Computed values

PET-OMat-S (machine-learned potential) predicts that δ-tungsten mononitride [P6̄m2] (uniaxially strained by +1% along [11̄00]) has an atomic volume of 10.4 Å3/atom. Measurements on unstrained WN (P-6m2) find a volume of 10.23 Å³/atom (diffraction).
DFT-PBE predicts that cubic lead zirconium oxide [Pm3̄m] (initialized in Pm-3m symmetry) has a lattice constant a of 4.186 angstrom, a density of 7.842 g/cm3, a mean NN distance of 2.266 angstrom and a d_min(Pb–any atom) of 2.960 angstrom. Experimentally, it has a = 4.161 Å (cubic perovskite, 520 K) and a density of 7.9826 g/cm³ (cubic perovskite, 520 K, X-ray density from lattice constant).
GLLB-SC predicts that AlGaO₃ [Cm] (uniaxially strained by +4.5% along [100]) (remark: doubtful) has a hole conductivity effective mass (directional harmonic mean) of 1.462 m0.
LDA (VWN) predicts that cubic perovskite CaSnO3 [Pm-3m] has an electron band mass of 0.20 m0.
WC predicts that As₂Ga₂InSb [P3m1] has an atomic volume of 27.1 Å3/atom.
GW (G0W0@PBE) predicts that ordered InSe₀.₅S₀.₅ [P3̄m1] has a calculated band gap of 1.21 eV.
DFT-PBEsol predicts that C₄Pb₄PtSn [P3m1] has a formation energy from the elements of 1.14 eV atom⁻¹.
PBE+D3(BJ) gives MoS₂Te₂W [P6̄m2] (uniaxially strained by +0.5% along [0001]) an E(ε) − E(0) of 0.063 meV/atom and a uniaxial normal stress (compression negative) of 0.338 GPa.
DFT (LDA) predicts that ordered GaTe₀.₅Se₀.₅ [P3m1] has a calculated band gap of 0.28 eV. As measured, GaTe0.5Se0.5 (alloy, monoclinic, C2/m) has a band gap of 1.8 eV (nanostructure, photoluminescence).
WC predicts that Al₂Pt [P4/mmm] has a mean density of states in a window of roughly ±0.2 eV centred on E_F of 0.416 states/eV per atom and a mean Fermi velocity ⟨v_F⟩ of 8.070 10⁵ m/s.
rigid-ion Morse (force field) gives Cu2O [Pn-3m] (-1.5% biaxial strain in the (001) plane) (remark: without LO-TO splitting) a highest optical phonon frequency at Γ of 719 cm^-1. Experimentally, unstrained Cu2O (cuprite, Pn-3m) has a highest zone-centre phonon of 605 cm⁻¹ (single crystal, infrared reflectance with Kramers-Kronig transformation).
DFT-PBE gives SiO₂ (silicon(IV) oxide) [I4₁/amd] a lattice constant a of 3.525 angstrom, a cell parameter along the c axis of 8.534 angstrom, a density of 3.763 g/cm3, a mean NN distance of 1.773 angstrom, a shortest center-to-vertex distance in the Si coordination polyhedron of 1.773 angstrom and a longest Si–X distance (X = first-shell neighbor) of 1.799 angstrom. In the lab, SiO2 (phase not stated) shows a density of 2.6 g/cm³ (298 K).
MACE-MPA-0 (machine-learned potential) predicts that ordered Hf₁.₅Ti₁.₅C₂ [P3m1] has an atomic volume of 14.0 Å3/atom.
DFT-PBE gives RhTe₂ (rhodium ditelluride) [Pnnm] (uniaxially strained by -0.5% along [010]) an atomic volume of 25.1 Å3/atom. Measurements on unstrained RhTe2 (Pa-3) find a volume of 22.27 Å³/atom (diffraction).
DFT-r2SCAN predicts that ScS (scandium monosulphide) [Fm3̄m] (keeping the LaS lattice) has an incompressibility of 9 GPa.
PET-OMAD-S (machine-learned potential) gives ordered Al₀.₅In₀.₅N [R3m] ((0001)-plane biaxial strain: +2%, cell clamped out of plane) an E(ε) − E(0) of 11.27 meV/atom and an average in-plane stress (σ_xx + σ_yy)/2 (tensile > 0) of 6.724 GPa.